{"formula": "Br4 K1 Na1 Pb1", "sg": "Imma, No. 74", "xc": "r2SCAN", "crystallographic density D_x [g/cm3]": 3.65, "ΔE vs. competing phases [meV atom⁻¹]": 48, "E_coh per atom [eV per atom]": 2.94}
{"formula": "Mn6 O8 V1", "sg": "P-42m, No. 111", "xc": "r2SCAN+U", "cell volume per atom [Å^3/atom]": 13.8}
{"formula": "Cr2 F10 Li2 Mn1", "sg": "P4_2nm, No. 102", "xc": "r2SCAN+U", "cell volume per atom [Å^3/atom]": 11.1}
{"formula": "Br7 Mo1 Rb1 W1", "sg": "P1, No. 1", "xc": "r2SCAN+rVV10", "crystallographic density D_x [g/cm3]": 5.42, "ΔE vs. competing phases [meV atom⁻¹]": 47, "E_coh per atom [eV per atom]": 3.47}
{"formula": "AgSbCl", "sg": "P-3m1", "case": "compare: mixture", "xc": "PBEsol", "V_0 (PBEsol) [Å^3/atom]": 27.82, "PBEsol formation enthalpy ΔH_f at 0 K [eV per atom]": -0.272}
{"formula": "Sc1 U2", "sg": "P6/mmm, No. 191", "xc": "r2SCAN", "G-modulus [GPa]": 50.9, "E [GPa]": 121}
{"formula": "KAs2F7", "sg": "Imm2", "xc": "r2SCAN+rVV10", "cell volume per atom [Å^3/atom]": 15.5}
{"formula": "Pb2 Sm1 Sn1", "sg": "P4/mmm, No. 123", "xc": "the Hubbard-I limit (on PBEsol, with multiplets scaled to measurement)", "f-ion valence in the Hubbard-I approximation": 3, "energy cost of promoting an electron from the occupied bands into the f states within Hubbard-I [eV]": 0.4}